Computed values

Ga3InAs2Sb2 in Amm2, no. 38, under an applied pressure of 4 GPa / HSE06 / volume per atom 25.7 Å^3/atom
SnBa2S4 in P21/m, no. 11 / r²SCAN / volume per atom 30.1 Å^3/atom; vs experiment: SnBa2S4 (Pna21): volume 29.54 Å³/atom (diffraction)
PbSe2 in Pa-3 / rev-vdW-DF2 / volume per atom 32.3 Å^3/atom
HgCdMg2Se4 in Pm, no. 6 / GGA-PBEsol / volume per atom 28.1 Å^3/atom
AlBNSb in Pmm2, no. 25 / r²SCAN / volume per atom 14.5 Å^3/atom
ordered Ta0.5Nb0.5 in Fd-3m, no. 227 / r²SCAN / volume per atom 18.0 Å^3/atom
Cu2TaScCa in I-4m2, no. 119 / WC (remark: doubtful: it relaxed to a cell whose proportions differ from the given one's by over 8%) / volume per atom 19.8 Å^3/atom
AlWNbTi in P4mm, no. 99, under an applied pressure of 2.5 GPa / HSE06 / volume per atom 16.1 Å^3/atom
Cu4NiCo in P4/mmm, no. 123 / r²SCAN / volume per atom 11.2 Å^3/atom
Ru2RhTa in I-4m2, no. 119 / MACE-MPA-0 (machine-learned potential) / volume per atom 14.9 Å^3/atom
GaIn4P3Sb2 in R3m, no. 160, -0.8% isotropic strain within the (11-20) plane / SOGGA / volume per atom 27.2 Å^3/atom
VTi2CN2 in I4/mmm, no. 139 / optB88-vdW / volume per atom 9.4 Å^3/atom
SnSc2MgO6 in R3, no. 146, under an applied pressure of 12 GPa / r²SCAN / volume per atom 10.8 Å^3/atom
PbTiSr2O6 in C2/m, no. 12 / r²SCAN / volume per atom 13.3 Å^3/atom
strontium orthosilicate in I4/mmm, no. 139 / GGA-PBEsol / volume per atom 11.9 Å^3/atom
AgPdLu2 in P4/mmm, no. 123 / rev-vdW-DF2 / volume per atom 21.0 Å^3/atom